{"compound": "Ga1 La3 Se6", "space_group": "Cmc21, #36", "method": "r2SCAN", "volume [Å³/atom]": 29.7}
{"compound": "ordered Mg0.75Zn0.25O", "space_group": "Pmn21, #31", "method": "HSE06", "volume [Å³/atom]": 11.8}
{"compound": "C4 Ni1 Th6", "space_group": "Cmcm, #63", "method": "r2SCAN", "volume [Å³/atom]": 21.0}
{"compound": "Er1 Ni1 Si3", "space_group": "Cmmm, #65", "observed": "volume 16.12 Å³/atom (295 K, diffraction)", "method": "r2SCAN", "volume [Å³/atom]": 15.9}
{"compound": "Cl6 Cr1 Cs2 Na1", "space_group": "Fm-3m, #225", "method": "HSE06", "volume [Å³/atom]": 28.1}
{"compound": "Ge3 Hf5", "space_group": "P63/mcm, #193", "method": "r2SCAN", "volume [Å³/atom]": 19.0}
{"compound": "Ca1 Mg14 Ni1 O16", "space_group": "Pmmm, #47", "method": "r2SCAN+U", "volume [Å³/atom]": 9.6}
{"compound": "Li1 Nb2 O5", "space_group": "P1, #1", "method": "HSE06", "volume [Å³/atom]": 11.5}
{"compound": "Mg2GeSe4", "space_group": "Pnma", "method": "r2SCAN+rVV10", "volume [Å³/atom]": 23.7}
{"compound": "Ba1 Mn2 O9 P2", "space_group": "C2, #5", "method": "r2SCAN+U", "volume [Å³/atom]": 13.3}
{"compound": "Cu2 Nb2 O7", "space_group": "C2/c, #15", "method": "r2SCAN+U", "volume [Å³/atom]": 13.7}
{"compound": "Cs1 Hg4 Na6", "space_group": "P4/mmm, #123", "method": "r2SCAN", "volume [Å³/atom]": 37.5}
{"compound": "HgZn2Te3", "space_group": "Cc", "method": "HSE06", "volume [Å³/atom]": 30.9}
{"compound": "B1 Ba1 Os1", "space_group": "P4/nmm, #129", "method": "vdW-DF3-opt2", "volume [Å³/atom]": 25.8}
{"compound": "ScV2O6", "space_group": "P21/c", "method": "r2SCAN+U", "volume [Å³/atom]": 10.3}
{"compound": "GeSb4Se7", "space_group": "P-3m1", "method": "HSE06+D3", "volume [Å³/atom]": 24.7}
{"compound": "In1 S3 Sb1", "space_group": "Pnma, #62", "method": "HSE06+D3", "volume [Å³/atom]": 22.5}
{"compound": "C2 Hf1 Ta1", "space_group": "R-3m, #166", "method": "r2SCAN", "volume [Å³/atom]": 11.8}
{"compound": "FeSb3", "space_group": "Im-3", "method": "r2SCAN", "volume [Å³/atom]": 24.3}
{"compound": "ternary skutterudite Ge3Ir2Se3", "space_group": "R-3, #148", "method": "r2SCAN+rVV10", "volume [Å³/atom]": 19.8}
{"compound": "B1 Co6 Ta2", "space_group": "Fm-3m, #225", "method": "r2SCAN", "volume [Å³/atom]": 11.1}
{"compound": "Nb1 Pd1 Si1", "space_group": "Pnma, #62", "method": "r2SCAN", "volume [Å³/atom]": 15.1}
{"compound": "Mo1 Ta1 Te4", "space_group": "Pmn21, #31", "method": "optB86b-vdW", "volume [Å³/atom]": 25.8}
{"compound": "Ce1 O5 Te1", "space_group": "C2/c, #15", "method": "HSE06", "volume [Å³/atom]": 13.9}